First-principles data

S₂Sc₄SiSn (I-4m2); SevenNet-0 (machine-learned potential) (remark: without LO-TO splitting); highest phonon wavenumber at q = 0 (without LO–TO splitting): 293 cm⁻¹
ZrTeFI (R3m); rVV10; lowest zone-center optical phonon frequency (negative if imaginary): 73.78 cm⁻¹
AlTe (Fm-3m), on the lattice of InTe; BEEF-vdW; mean density of states in a window of roughly ±0.2 eV centred on EF: 0.610 states/eV per atom; average electron speed at the Fermi level: 7.427 10⁵ m/s
wurtzite-stannite Cu₂MgSe₄Si, +4.5% biaxial strain parallel to (010); hybrid DFT (HSE06); calculated band gap: 1.75 eV
CrO₆Sr₂Ta (P4/mcc); PBEsol+DMFT (remark: not the ground state); largest screened d-shell local moment in the paramagnetic phase: 2.892 Bohr magnetons; largest instantaneous d-electron local moment: 3.042 Bohr magnetons
Cu₄PdPtZn₆ (I4/mmm); DFT (r2SCAN) (remark: doubtful: the k-mesh, or the interpolation on it, may be too coarse); lattice parameter along the a axis: 4.215 Å; c lattice constant: 17.55 Å
RhTiV (P2/c), +3% biaxial strain parallel to (001); hybrid DFT (HSE06); mean density of states in a window of roughly ±0.4 eV centred on EF: 0.633 states/eV per atom; strain energy Es: 22.12 meV/atom; average in-plane normal stress (+ tensile, − compressive): 8.085 GPa
cobalt (I4/mmm); DFT-PBEsol; mean density of states in a window of roughly ±0.2 eV centred on EF: 1.336 states/eV per atom; average electron speed at the Fermi level: 3.418 10⁵ m/s; spin polarization near the Fermi level: -77.90 %; largest atomic spin magnetic moment: 1.781 Bohr magnetons; vs measured: Co (P63/mmc): ordered moment 1.71 μB (powder, for Co)
C₅H₁₀CdN₄O₄S₂ (P2₁2₁2₁), pressure: 6 GPa; DSH; calculated band gap: 6.55 eV
Cl₆In₂Zr (R-3), lattice fixed to that of In₂ZrBr₆; HLE17 (remark: doubtful); conduction-band effective mass: 3.70 m₀
HfPd₄Zn (F-43m); DFT-PBEsol; E_form: -0.39 eV per atom
Mn2Pt5Co (P3m1), +3% biaxial strain in the (0001) plane; DFT-PBEsol; volume per atom: 14.5 A^3/atom
Ir₇Pd₂ (P-62m); PET-OMat-S (machine-learned potential); G_VRH: 64.46 GPa; aggregate Young's modulus Y (VRH): 179.9 GPa; c11: 377.4 GPa; c12: 302.8 GPa; c13: 171.7 GPa; c33: 526.4 GPa
HfNaNbO₆Sr (P4/nmm); MACE-MPA-0 (machine-learned potential); relative energy E_rel (reference: F-43m ordering): 14.79 meV/atom
Al₄AsGaN₂P₄ (Cm); DD-RSH-CAM; calculated band gap: 1.62 eV
ZrPdCuIn (P-43m); PET-OMAD-S (machine-learned potential); volume per atom: 16.7 A^3/atom
α-quartz germania (P3₁21); hybrid DFT (HSE06); conduction-band effective mass: 0.42 m₀
CoMn (Pm-3m); WC; net magnetization: 1.99 Bohr magnetons per atom
Ge2S3H2 (R-3); r²SCAN+D3(BJ); volume per atom: 20.3 A^3/atom
Mn3NP (Cmcm), spins alternating (100) planes; OFR2; net magnetization: 0.00 Bohr magnetons per atom
Pt₂Se₈SnZr (P1), -1% biaxial strain parallel to (001); rev-vdW-DF2; calculated min. direct gap: 0.660 eV
AsAlNSb (P3m1); hybrid DFT (HSE06); calculated min. direct gap: 0.650 eV
AuCu₃Sn₄ (P-3m1), uniaxial strain ε = -1% along [11-20]; DFT (r2SCAN); average lateral strain: 0.380 %
CdMg₂Te₄Zn (Cm), uniaxial strain ε = -0.5% along [001]; HLE17; hole eff. mass (directional harmonic avg.): 0.482 m₀
Co₇Cu (Fm-3m); DFT (r2SCAN); theoretical density: 9.076 g/cc; average distance from each atom to its closest neighbor: 2.488 Å; lattice parameter along the a axis: 7.037 Å; average of the 12 shortest interatomic distances from the Co site: 2.488 Å
Ag₄CuPd₅ (P4/mmm); PET-OMat-S (machine-learned potential); bulk modulus K: 126 GPa
AlInSe₃ (R3m); HSE06+D3(BJ); calculated band gap: 2.07 eV
GaHg₃Sr₄ (Pmm2); HISS; calculated band gap: 0.00 eV
CaMgO₁₀W₄ (Amm2); DFT (r2SCAN); volume per atom: 12.5 A^3/atom
Mg₅Sn₃ (P4/mmm); DFT-PBEsol; mean density of states in a window of roughly ±0.2 eV centred on EF: 0.413 states/eV per atom
Ti6W5Al (Immm), -3% uniaxial strain along [100]; DFT (r2SCAN); maximum first-shell bond length around aluminum: 3.206 Å; average lateral strain: 1.124 %
Br₂Cl₂MgTl₂ (I4/mmm); DFT-PBEsol; E_form: -1.32 eV per atom